Computed values

NbZr5C6(010) slab (space group C2/m), slab thickness = 9.8 Å | DFT-r2SCAN | density of states within about 0.2 eV of the Fermi level: 0.307 states/eV per atom
Al3Ag7 (space group P-1), Pb_{Al} (next to 12 Ag), 1 in every 9 substituted | DFT-HSE06 | substitution energy: 0.7 eV
chalcopyrite-type ZnSiP2, Se_{Si}, 1 in every 8 substituted | DFT-r2SCAN | substitution energy: 3.2 eV
ZnCdBa2O2S2 (space group P3m1) | DFT-PBEsol (remark: doubtful) | hole mass (harmonic mean over directions): 0.566 m_e
GaIrGe2(110) slab (space group Cmcm), slab thickness = 3.6 Å | DFT-PBEsol | work function: 4.5 eV
Ca3Cu2O4Br2 (space group I4/mmm), Cl substituting for Br, 25% Cl | r²SCAN+D3(BJ) | density of states within about 0.4 eV of the Fermi level: 0.144 states/eV per atom
HfSc2N3 (space group P-3m1), V_{Sc}^0, 24-atom supercell | MN15-L | density of states within about 0.4 eV of the Fermi level: 0.097 states/eV per atom
Mg2Au2Ag (space group P4/mbm) | DFT-PBEsol (remark: doubtful) | density of states within about 0.4 eV of the Fermi level: 0.285 states/eV per atom
CoRb2Se2 (space group Ibam), V_{Se}^0, vs. pure elements, 30 atoms/cell | DFT-PBEsol (remark: not the ground state) | formation energy: 2.2 eV
FePO4 (space group P-1) | PBEsol+DMFT | largest lasting moment of a d shell in the paramagnet: 4.725 μB | largest instantaneous moment of a d shell: 4.750 μB
AsNbO4 (space group P-1), Ni_{As}, 1 in every 6 substituted | DFT-HSE06 (remark: doubtful: it includes the strain energy of another functional's geometry) | substitution energy: 2.2 eV
YAuSi (space group P31m), neutral Si vacancy (next to 6 Au and 3 Y), 27-atom cell | HSE12s | density of states within about 0.4 eV of the Fermi level: 0.240 states/eV per atom
AuIn3, (100) film, about 10 Å thick, with Sn for the outermost In | DFT-PBEsol | density of states within about 0.2 eV of the Fermi level: 0.501 states/eV per atom
CuAu5 (space group Cmmm) | DFT-HSE06 | calculated band gap: 0.0 eV
TiNi (space group P2_1/m) | PET-MAD-S 1.6 (machine-learned potential) | volume: 14 Å³/atom; vs measured: volume = 13.64 Å³/atom (diffraction)
TlPS3(110) slab (space group Immm), slab thickness = 5.1 Å | DFT-HSE06 | mean distance to the nearest neighbour: 2.245 Å | distance between the film's outermost nuclei: 2.498 Å | shortest distance between two atoms: 1.974 Å
ceria (CeO2) (space group Fm-3m), neutral Ce vacancy, 48-atom cell | DFT-PBEsol | mean outward shift of the defect site's first shell of neighbours: 0.098 Å | largest shift of a host atom: 0.098 Å
corundum-type V2O3 | DFT-PBEsol (remark: doubtful) | formation energy: -2.4 eV/atom; vs measured: formation enthalpy = -1239 kJ/mol (298 K)
ordered Sn0.75Ge0.25Se (space group Pm), Bi_{Se} (site 1 of 4), 1 in every 16 substituted | DFT-HSE06 (remark: doubtful: it includes the strain energy of another functional's geometry) | substitution energy: 1.8 eV
AlZr2C(11-20) slab (space group R-3m), slab thickness = 9.9 Å | HSEsol (remark: doubtful: it includes the strain energy of another functional's geometry) | surface energy: 2.5 J/m2
HgCd5Se5Te (space group Cm), V_{Se}^0 (site 5 of 5), vs. pure elements, 36 atoms/cell | DFT (LDA) (remark: doubtful: it includes the strain energy of another functional's geometry) | formation energy: 2.3 eV
GaSc3O(10-10) slab (space group P6_3/mmc), slab thickness = 21.0 Å | DFT (LDA) | work function: 3.6 eV
Ga4In5Zn(100) slab (space group C2/m), slab thickness = 8.4 Å | DFT-HSE06 (remark: doubtful) | density of states within about 0.2 eV of the Fermi level: 0.421 states/eV per atom
Pt9Li2Ag (space group P-3m1) | MACE-MPA-0 (machine-learned potential) | volume: 15 Å³/atom